When MgB12 (Fm-3m) is calculated with r²SCAN+rVV10, the volume is 7.8 Å³/atom.

We ran HSE06 on MgZn2S3 (Fdd2) and found that its theoretical least direct gap is 3.71 eV.

We ran r²SCAN+rVV10 on SrCa3Hf4O12 (Pm) and found that its shear modulus is 100 GPa and its Young's modulus is 251 GPa.

We ran r²SCAN+rVV10 on the (213) surface of AgGaSnSe4 (I-4) and found that its surface energy is 0.62 J/m2.

We ran r²SCAN on Rb2Ga2B2P4O16(OH)2 (P1) and found that its net moment is 0.00 μB/atom.

When chalcopyrite ZnGeP2 (I-42d) is calculated with HSEsol, the theoretical least direct gap is 1.91 eV, the density is 4.24 g/cm³ and the energy above competing phases is -37 meV/atom. Experiment gives it a smallest direct gap of 2.37 eV (chalcopyrite, 298 K) and a density of 4.12 g/cm³ (single crystal).

We ran r²SCAN on the (10-14) surface of ErZrN2 (R-3m) and found that its adsorption energy of F by r2SCAN is -2.373 eV.

We ran derived from HSE06, and from the study of a defect (r²SCAN, against HSE06's band edges, with one trapped carrier's self-interaction removed) on the Li_Zn defect in 15R-zinc sulfide (R3m) and found that its distance of the dopant's acceptor level from the nearer band edge is 0.44 eV.

When MgAuGa (P-62m) (temperature: 800) is calculated with PET-MAD, the difference between the largest and the smallest expansion along the cell's axes, from 300 K to 800 K, in dynamics under a universal potential is 29.4 10⁻⁶/K.

We ran r²SCAN on Ta16AlC8As7 (P-6m2) and found that its energy of formation is -0.63 eV/atom.

When interstitial Se in TiSiO4 (F-43m) is calculated with r²SCAN, the binding energy of one added Se atom is -1.94 eV, the volume that one added Se atom takes up is -52.6 Å³ and the change of the cell's net moment with one Se atom added is 0.00 μB.

When the (100) facet of Cu2IrO6 (Pnnm) is calculated with RPBE (remark: relaxed again to an a axis 6% longer than its try's), the adsorption energy of OH by RPBE is 1.22 eV.

We ran r²SCAN+rVV10 on Na2InAlTe4 (I-4) and found that its net moment is 0.00 μB/atom.

We ran r²SCAN on In27P26N (F-43m) and found that its electronic permittivity by r2SCAN is 9.98.

When a neutral O vacancy in TaNbO4 (C2/m) (O-rich) is calculated with r²SCAN, the defect formation energy is 5.77 eV.

When TaSn2 (Fddd) is calculated with PBEsol, the density is 10.60 g/cm³, the energy above competing phases is -41 meV/atom and the states at Fermi level is 0.54 per eV per atom.

When CaBi6O4(PO4)4 (P-1) is calculated with r²SCAN+rVV10, the volume is 13.2 Å³/atom. When CaBi6O4(PO4)4 (P-1) is measured, the volume is 13.41 Å³/atom (293 K, diffraction).

We ran r²SCAN on the (201) facet of Tm2Cu2Hg (P4/mbm) and found that its work function is 3.64 eV.

We ran r²SCAN on Ga7Sn8RuF40 (P-1) (remark: the magnetic order is undecided) and found that its largest atomic moment is 0.64 μB, its magnetisation is 0.01 T and its lead of parallel spins over the best other order is 0.0 meV per magnetic atom.

When In4As3P (Pmm2) is calculated with HSE06, the theoretical band gap is 0.64 eV.

We ran r²SCAN+rVV10 on SrPt2As2 (P2_1/c) and found that its shear modulus is 35 GPa and its Young's modulus is 94 GPa.

When Cs2Hg2NiBr8 (C2/m) is calculated with r²SCAN+rVV10, the energy of formation is -1.00 eV/atom.

When the (0001) surface of Zr4SiC2 (P63/mmc) is calculated with r²SCAN, the surface energy is 1.64 J/m2.

We ran r²SCAN+rVV10 on Sc4SnS2 (Cmcm) and found that its theoretical band gap is 0.00 eV.

We ran r²SCAN on Zr7O8N4 (P1) and found that its volume is 12.2 Å³/atom.

We ran r²SCAN on CsGaH3 (C2/m) and found that its energy of formation is -0.29 eV/atom.

We ran r²SCAN+D4 on the (20-1) facet of TaNb2Te6 (C2/m) and found that its work function is 4.94 eV.

When the (10-11) facet of NiAs-type zirconium monotelluride is calculated with r²SCAN, the work function is 3.46 eV.

When rocksaline MgWN2 is calculated with r²SCAN, the energy of formation is -1.07 eV/atom.

When AgAlSiSe4 (I-4) is calculated with r²SCAN+rVV10, the shear modulus is 17 GPa and the Young's modulus is 44 GPa.

We ran r²SCAN on the (131) facet of HfMnB3 (Cmcm) (spin-restricted) and found that its work function is 4.42 eV.

When Ho2SiI2 (R-3m) is calculated with HSE06 (remark: 4f levels left out), the theoretical band gap is 0.41 eV.